Simulation summary

crystal & symmetry & case & functional & remark & result & experiment \\
\hline
Ag$_{3}$Rb$_{2}$CsAs$_{2}$ & R-3m, rhombohedral & - & PET-MAD-S 1.6 (machine-learned potential) & - & min. optical phonon freq. at Γ (imag. as negative) 48.05 cm^-1 & - \\
TiO$_{2}$ & Cmc2$_{1}$, orthorhombic & - & DFT-PBEsol & - & mean atomic volume 24 A^3/atom & TiO2 (P42/mnm): volume = 10.40 Å³/atom (diffraction) \\
HgCd$_{2}$S$_{2}$Te & Imm2, orthorhombic & - & DFT (LDA) & doubtful: it includes the strain energy of another functional's geometry & formation energy from the elements -0.4 eV/atom & - \\
CuAl2-type Cr$_{2}$B & - & - & DFT-PBEsol & - & DOS within ~0.2 eV of E$_{F}$ 0.866 states/eV per atom & - \\
B$_{5}$PN$_{2}$Sb$_{2}$ & I-4m2, tetragonal & - & SCAN & doubtful: it includes the strain energy of another functional's geometry & formation energy from the elements 0.4 eV/atom & - \\
Sr3Ru2O7 & I4/mmm & - & vdW-DF & - & DOS within ~0.4 eV of E$_{F}$ 0.452 states/eV per atom; spin polarization near the Fermi level -23.20 %; maximum site-projected spin moment 1.149 Bohr magnetons & - \\
GaAl3P2As2 & Amm2 & - & DFT-PBEsol & - & mean atomic volume 22 A^3/atom & - \\
SnPd & Pnma & - & BEEF-vdW & - & formation energy from the elements -0.5 eV/atom & - \\
ZrTa2Ti3Ge2Si & Amm2 & - & MACE-MPA-0 (machine-learned potential) & - & min. optical phonon freq. at Γ (imag. as negative) 91.83 cm^-1 & - \\
Cu$_{2}$MnMgN & P4/mmm, tetragonal & - & DFT-PBEsol & - & total magnetic moment per atom 0.0 μ_B/atom & - \\
Sn$_{2}$Ag$_{4}$Ba$_{2}$SeS$_{5}$Te$_{2}$ & P1, triclinic & - & PET-OMat-S+D3(BJ) (machine-learned potential) & - & formation energy from the elements -0.7 eV/atom & - \\
Cu$_{3}$Nb$_{5}$ & P4/mmm, tetragonal & at the lattice parameters of Zr$_{5}$Cu$_{3}$ & DFT-PBEsol & - & DOS within ~0.2 eV of E$_{F}$ 1.369 states/eV per atom & - \\
NiLaAs$_{2}$ & P4/nmm, tetragonal & -1% biaxial strain parallel to (001) & DFT-r2SCAN & - & (001) out-of-plane strain 1.160 % & - \\
C$_{10}$H$_{6}$Br$_{2}$AuI$_{4}$N$_{2}$ & P-1, triclinic & - & r2SCAN+D3(BJ) & - & crystal density 3.726 g cm⁻³; mean nearest-neighbour distance 1.477 angstrom; lattice parameter along the a axis 6.749 angstrom; b-axis lattice constant 8.664 angstrom; c lattice constant 8.751 angstrom; average distance from the Au site to its 2 nearest neighbors 2.087 angstrom & - \\
Cu$_{2}$MgCaSb$_{2}$ & P-3m1, trigonal & - & DFT-r2SCAN & - & DOS within ~0.2 eV of E$_{F}$ 0.061 states/eV per atom & - \\
H$_{4}$Pb$_{2}$CuO$_{4}$I$_{2}$ & P4mm, tetragonal & - & PBEsol+DMFT & - & largest lasting magnetic moment of any d shell in the paramagnetic regime 0.866 Bohr magnetons; instantaneous d-shell moment (maximum over sites) 0.942 Bohr magnetons & - \\